{"formula": "AsIrNi", "sg": "P4/nmm, No. 129", "xc": "DFT-PBEsol", "density [g/cc]": 13.72, "average nearest-neighbor distance ⟨dNN⟩ [Å]": 2.357, "unit-cell edge length a [Å]": 3.603, "c [Å]": 6.075, "average distance from the Ir site to its 13 nearest neighbors [Å]": 2.806}
{"formula": "Pd", "sg": "Fm-3m", "case": "-1% biaxial strain in the (001) plane", "xc": "DFT-PBEsol", "mean density of states in a window of roughly ±0.2 eV centred on EF [states/eV per atom]": 2.097, "mean Fermi speed [10⁵ m/s]": 3.012, "strain-induced change in total energy [meV per atom]": 1.474, "mean biaxial stress (tension positive) [GPa]": -1.802}
{"formula": "O6Pb2ScTa", "sg": "Amm2, No. 38", "case": "+1.5% biaxial strain in the (100) plane", "xc": "SevenNet-0+D3(BJ) (machine-learned potential)", "volume per atom [Å³/atom]": 14.1}
{"formula": "Br6CsGe2K", "sg": "Pm, No. 6", "xc": "DFT (LDA)", "remark": "doubtful: it includes the strain energy of another functional's geometry", "formation energy per atom [eV per atom]": -1.29}
{"formula": "MgZn5S3Se3", "sg": "P3m1", "xc": "DFT-PBEsol", "hole effective mass (harmonic mean over directions) [m_e]": 0.328}
{"formula": "ReO3-type tungstia", "xc": "DFT-PBEsol", "unit-cell edge length a [Å]": 3.808, "density [g/cc]": 6.973, "average nearest-neighbor distance ⟨dNN⟩ [Å]": 1.904, "minimum first-shell distance around W [Å]": 1.904, "first-shell W bond distance (max.) [Å]": 1.904, "observed": "a = 3.772 Å (powder); WO3 (P21/c): density = 7.16 g/cm³ (specific gravity)"}
{"formula": "chromium(III) oxide chloride", "case": "two-dimensional structure", "xc": "DFT-PBEsol", "ionisation energy [eV]": 5.52}
{"formula": "CoFeMnPd", "sg": "P4mm, No. 99", "xc": "PET-OMat-S (machine-learned potential)", "G_VRH [GPa]": 51.15, "VRH Young's modulus [GPa]": 138.6, "Hill-averaged Poisson ratio": 0.355, "polycrystalline longitudinal sound velocity [km s⁻¹]": 5.130, "S-wave velocity of the polycrystalline material [km s⁻¹]": 2.432, "θD from the mean sound velocity [K]": 344.2}
{"formula": "LuYAl2O6", "sg": "Imm2", "case": "on the lattice of LaYAl2O6", "xc": "MACE-MPA-0+D3(BJ) (machine-learned potential)", "lowest optical-branch frequency at the BZ center (negative for an imaginary mode) [1/cm]": 40.91}
{"formula": "titanium(III) bromide", "case": "two-dimensional structure", "xc": "DFT-PBE", "mean density of states in a window of roughly ±0.2 eV centred on EF [states/eV per atom]": 0.463, "spin polarization near EF [%]": 99.94, "largest single-site spin moment (m_max) [Bohr magnetons]": 0.741}
{"formula": "Cl3PSr3", "sg": "Pm-3m, No. 221", "xc": "GW (G0W0@PBE)", "theoretical bandgap energy [eV]": 2.86}
{"formula": "AlN3ScY", "sg": "Imm2, No. 44", "xc": "DFT-PBEsol", "volume per atom [Å³/atom]": 11.4}
{"formula": "HfPtSe6Ti", "sg": "P3m1, No. 156", "xc": "PBE+D3(BJ)", "volume per atom [Å³/atom]": 21.8}
{"formula": "titanium orthosilicate", "sg": "Cmmm, No. 65", "xc": "SevenNet-l3i5+D3(BJ) (machine-learned potential)", "volume per atom [Å³/atom]": 9.2}
{"formula": "NbS8Sn3", "sg": "R-3m, No. 166", "xc": "DFT-PBE", "bulk modulus B0 [GPa]": 35}
{"formula": "NbVN2", "sg": "Imm2", "xc": "MACE-MPA-0 (machine-learned potential)", "energy difference ΔE with respect to the Pmm2 ordered configuration [meV per atom]": 1.729}
{"formula": "GeVS2Se2", "case": "sheet", "xc": "DFT-PBEsol", "mean density of states in a window of roughly ±0.2 eV centred on EF [states/eV per atom]": 0.353}
{"formula": "calcium diiodide", "sg": "Pnnm, No. 58", "xc": "PET-OMAD-S (machine-learned potential)", "volume per atom [Å³/atom]": 39.7}
{"formula": "MoSe4W", "sg": "P-6m2, No. 187", "case": "+2.4% biaxial strain in the (0001) plane", "xc": "PBE+D3(BJ)", "strain perpendicular to the (0001) plane [%]": -0.915}
{"formula": "Cs2LiVO4", "sg": "Cmc21", "case": "+2% biaxial strain in the (001) plane", "xc": "PBE+U", "remark": "doubtful", "hole effective mass (harmonic mean over directions) [m_e]": 7.468}
{"formula": "CuPt-ordered AlAs2Ga", "case": "-3% uniaxial strain along [0001]", "xc": "DFT-PBE", "unit-cell edge length a [Å]": 4.093, "c [Å]": 19.32, "density [g/cc]": 4.382, "average nearest-neighbor distance ⟨dNN⟩ [Å]": 2.454, "minimum first-shell distance around As [Å]": 2.444, "first-shell As bond distance (max.) [Å]": 2.490}
{"formula": "HfV2Sb3", "sg": "Cmcm", "xc": "DFT-PBE", "volume per atom [Å³/atom]": 20.1}
{"formula": "Br5KPb2", "sg": "I4/mcm, No. 140", "xc": "DFT-PBE", "remark": "doubtful", "me* [m_e]": 0.51}
{"formula": "AuNi7", "sg": "Fm-3m, No. 225", "xc": "DFT-PBEsol", "lowest optical-branch frequency at the BZ center (negative for an imaginary mode) [1/cm]": 104.7}